Simulation summary

| Compound | Space group | measured | Method | Remark | Result |
|---|---|---|---|---|---|
| TaWRu6 | P4/mmm | - | PET-OMAD-S (machine-learned potential) | - | C44 186.2 GPa; Hill-averaged Poisson ratio 0.290; longitudinal wave velocity of the polycrystalline aggregate 5.852 km/s; polycrystalline shear wave velocity 3.182 km/s; Debye temperature from elastic constants 437.6 K |
| lithium indium disulfide | No. 156 | - | PET-OMat-S (machine-learned potential) | - | C44 10.29 GPa; Hill-averaged Poisson ratio 0.335 |
| LiAgCu | No. 156 | - | SevenNet-l3i5 (machine-learned potential) | - | C44 21.01 GPa; Hill-averaged Poisson ratio 0.358; longitudinal wave velocity of the polycrystalline aggregate 3.910 km/s; polycrystalline shear wave velocity 1.840 km/s; Debye temperature from elastic constants 250.6 K |
| NaAlSiO4 | No. 82 | NaAlSiO4 (nepheline, P63): Poisson's ratio 0.24 (natural mineral, Vishnevya Mts) | PET-MAD-S 1.6 (machine-learned potential) | - | C44 39.60 GPa; Hill-averaged Poisson ratio 0.240; longitudinal wave velocity of the polycrystalline aggregate 6.491 km/s; polycrystalline shear wave velocity 3.798 km/s; Debye temperature from elastic constants 528.9 K |
| V2In2N | R-3m | - | MACE-MPA-0 (machine-learned potential) | doubtful: the cell is unstable against strain in DFT | C44 30.74 GPa; Hill-averaged Poisson ratio 0.317; longitudinal wave velocity of the polycrystalline aggregate 4.441 km/s; polycrystalline shear wave velocity 2.300 km/s; Debye temperature from elastic constants 308.0 K |
| SrAl2C2 | No. 164 | - | PET-OMat-S (machine-learned potential) | - | C44 91.37 GPa; Hill-averaged Poisson ratio 0.158; longitudinal wave velocity of the polycrystalline aggregate 7.787 km/s; polycrystalline shear wave velocity 4.965 km/s; Debye temperature from elastic constants 668.4 K |
| TiRuPt | No. 194 | - | PET-OMAD-S (machine-learned potential) | - | C44 64.14 GPa; Hill-averaged Poisson ratio 0.371; longitudinal wave velocity of the polycrystalline aggregate 4.909 km/s; polycrystalline shear wave velocity 2.221 km/s; Debye temperature from elastic constants 305.8 K |
| BaSrAg2P2 | No. 164 | - | PET-OMAD-S (machine-learned potential) | - | C44 32.39 GPa; Hill-averaged Poisson ratio 0.240; longitudinal wave velocity of the polycrystalline aggregate 4.201 km/s; polycrystalline shear wave velocity 2.457 km/s; Debye temperature from elastic constants 281.9 K |
| Cd3Be2S4Te | No. 160 | - | PET-OMat-S+D3(BJ) (machine-learned potential) | - | C44 12.25 GPa; Hill-averaged Poisson ratio 0.374; longitudinal wave velocity of the polycrystalline aggregate 4.297 km/s; polycrystalline shear wave velocity 1.930 km/s; Debye temperature from elastic constants 231.0 K |
| BaAu2Ga2 | No. 139 | - | SevenNet-0 (machine-learned potential) | - | C44 18.16 GPa; Hill-averaged Poisson ratio 0.391; longitudinal wave velocity of the polycrystalline aggregate 2.885 km/s; polycrystalline shear wave velocity 1.219 km/s; Debye temperature from elastic constants 142.2 K |
| CaCoMnGe2 | No. 119 | - | PET-OMat-S (machine-learned potential) | - | C44 49.59 GPa; Hill-averaged Poisson ratio 0.278; longitudinal wave velocity of the polycrystalline aggregate 5.006 km/s; polycrystalline shear wave velocity 2.774 km/s; Debye temperature from elastic constants 357.3 K |
| Hg3Zn4Se7 | No. 146 | - | Stillinger-Weber (force field) | - | C44 21.38 GPa; Hill-averaged Poisson ratio 0.328; longitudinal wave velocity of the polycrystalline aggregate 3.694 km/s; polycrystalline shear wave velocity 1.871 km/s; Debye temperature from elastic constants 213.8 K |
| TaNbC2 | I41/amd | - | PET-OMat-S (machine-learned potential) | - | C44 133.3 GPa; Hill-averaged Poisson ratio 0.264; longitudinal wave velocity of the polycrystalline aggregate 6.956 km/s; polycrystalline shear wave velocity 3.941 km/s; Debye temperature from elastic constants 580.9 K |
| NaAu2Cl3 | No. 139 | - | PET-OMat-S (machine-learned potential) | doubtful: it relaxed to a cell whose proportions differ from the given one's by over 8% | C44 1.04 GPa; Hill-averaged Poisson ratio 0.328 |
| Zn2SnSe4 | No. 121 | - | PET-OMat-S (machine-learned potential) | - | C44 25.54 GPa; Hill-averaged Poisson ratio 0.246; longitudinal wave velocity of the polycrystalline aggregate 3.275 km/s; polycrystalline shear wave velocity 1.901 km/s; Debye temperature from elastic constants 209.8 K |
| scheelite-type lead molybdenum oxide | - | C44 26.7 GPa (experiment of Coquin 1971), Poisson's ratio 0.348 (298 K, Hill average from single-crystal elastic constants, ultrasonic pulse), longitudinal speed of sound 3630 m/s, transverse speed of sound 1.876 km/s (298 K, Hill average from single-crystal elastic constants, ultrasonic pulse), Debye temperature 190 K (from elastic constants) | PET-OMAD-S (machine-learned potential) | - | C44 23.69 GPa; highest zone-center phonon frequency of the computed cell 848.5 cm-1; Hill-averaged Poisson ratio 0.343; longitudinal wave velocity of the polycrystalline aggregate 3.861 km/s; polycrystalline shear wave velocity 1.888 km/s; Debye temperature from elastic constants 257.6 K |
| Sc3ZnAl2 | No. 123 | - | PET-MAD-S 1.6 (machine-learned potential) | - | C44 79.25 GPa; Hill-averaged Poisson ratio 0.235; longitudinal wave velocity of the polycrystalline aggregate 6.074 km/s; polycrystalline shear wave velocity 3.577 km/s; Debye temperature from elastic constants 442.3 K |
| RbRhTe2 | No. 166 | - | SevenNet-0 (machine-learned potential) | - | C44 13.04 GPa; Hill-averaged Poisson ratio 0.360; longitudinal wave velocity of the polycrystalline aggregate 3.069 km/s; polycrystalline shear wave velocity 1.435 km/s; Debye temperature from elastic constants 153.9 K |
| Ru2NiGa | No. 123 | - | PET-OMat-S (machine-learned potential) | - | C44 154.7 GPa; Hill-averaged Poisson ratio 0.314; longitudinal wave velocity of the polycrystalline aggregate 5.772 km/s; polycrystalline shear wave velocity 3.004 km/s; Debye temperature from elastic constants 424.5 K |
| Sn6S5Se | No. 164 | - | LDA | - | C44 56.22 GPa; Hill-averaged Poisson ratio 0.259; longitudinal wave velocity of the polycrystalline aggregate 4.483 km/s; polycrystalline shear wave velocity 2.557 km/s; Debye temperature from elastic constants 295.5 K |
| HfNbTiN3 | No. 149 | - | PET-OMat-S (machine-learned potential) | - | C44 122.4 GPa; Hill-averaged Poisson ratio 0.295; longitudinal wave velocity of the polycrystalline aggregate 6.840 km/s; polycrystalline shear wave velocity 3.688 km/s; Debye temperature from elastic constants 548.1 K |
| SbAsP6 | R3 | - | LDA | - | C44 41.39 GPa; highest zone-center phonon frequency of the computed cell 399.7 cm-1; Hill-averaged Poisson ratio 0.315; longitudinal wave velocity of the polycrystalline aggregate 4.181 km/s; polycrystalline shear wave velocity 2.173 km/s; Debye temperature from elastic constants 265.2 K |
| Ba2PbS3 | No. 164 | - | PET-MAD-S 1.6 (machine-learned potential) | - | C44 36.68 GPa; Hill-averaged Poisson ratio 0.255; longitudinal wave velocity of the polycrystalline aggregate 3.951 km/s; polycrystalline shear wave velocity 2.265 km/s; Debye temperature from elastic constants 238.8 K |
| ZrVRu2 | No. 225 | - | HSE06 | - | C44 67.20 GPa; Hill-averaged Poisson ratio 0.341; longitudinal wave velocity of the polycrystalline aggregate 6.018 km/s; polycrystalline shear wave velocity 2.959 km/s; Debye temperature from elastic constants 400.5 K |